Calculated properties

PBE gives Zr2HfS6 (I4/mmm) a volume of 20 Å³ per atom.
PBE gives Sn3CoTi5 (P6_3/mcm) a largest spin moment on one atom of 0.000 μB.
mBJ gives SnZr2Mg4SiN8 (P1) (remark: doubtful) a hole mass (harmonic mean over directions) of 2.734 m_e.
PBEsol gives Ga2Al3P3As2 (R3m) a formation energy of -0.4 eV per atom.
EAM (force field) predicts that Au5Cu3 (I4/mmm) (uniaxial strain ∥ [110]: -0.8%) has an energy relative to the unstrained cell of 0.189 meV/atom and a uniaxial stress, positive in tension of -0.520 GPa.
LDA gives ordered Ge0.25Si0.75O2 (C2/m) (uniaxial strain ∥ [001]: +2%) a lattice constant a of 8.346 Å, a lattice constant b of 5.433 Å, a lattice constant c of 4.306 Å, a density of 4.846 g/cm³, a mean distance to the nearest neighbour of 1.771 Å and a shortest distance from Si to its first shell of neighbours of 1.755 Å.
PBE gives ZrSc2N2S2 (P-6m2) a density of 3.783 g/cm³, a mean distance to the nearest neighbour of 2.366 Å, a lattice constant a of 3.499 Å, a lattice constant c of 11.31 Å and a mean distance from the Sc site to its 7 nearest neighbours of 2.560 Å.
PBEsol predicts that Ge3Si5 (R3m) has a lattice constant a of 3.900 Å, a lattice constant c of 38.18 Å, a density of 3.550 g/cm³ and a mean distance to the nearest neighbour of 2.367 Å.
LDA predicts that wurtzite GaN (P63mc) has a lowest optical phonon at the zone centre (negative if imaginary) of 140.0 cm⁻¹, a mean electronic relative permittivity of 5.642, a long-wavelength refractive index (mean over directions) of 2.375 and a birefringence (extraordinary less ordinary index) of 0.038. Experiment gives it an electronic permittivity of 5.3 and a refractive index of 2.5 (298 K).
PBEsol gives cubic diamond (C) ((001)-plane biaxial strain: +3.6%, cell clamped out of plane) a calculated band gap of 3.0 eV. Measurements on C (diamond, Fd-3m) find a band gap of 5.47 eV (undoped).
r2SCAN predicts that a free-standing 2D crystal of GaTe (uniaxial strain of +3% in the sheet plane, transverse to the shortest primitive vector) has an electron affinity of 3.8 eV.
PET-OMat-S (machine-learned potential) gives Li2Sr2CTe (Pmn21) (+1.6% uniaxial strain along [100]) a volume of 24 Å³ per atom.
HSE06 predicts that MgGeO3 (R32) (-2.4% (0001) biaxial strain) has a calculated band gap of 5.1 eV. Experiment gives unstrained MgGeO3 (Pbca) an optical gap of 5.68 eV (polycrystal, 295 K, diffuse reflectance).
PBEsol gives Fe2NaS4 (P2/m) a magnetic moment of 0.4 μB per atom.
PBEsol gives rhombohedral Al4C3 (R-3m) (+1.5% biaxial strain in the (0001) plane) (remark: doubtful) an electron effective mass of 0.34 electron masses.
PBE gives GaAl2InO6 (R3) (+3% (0001) biaxial strain) an electron effective mass of 0.27 electron masses.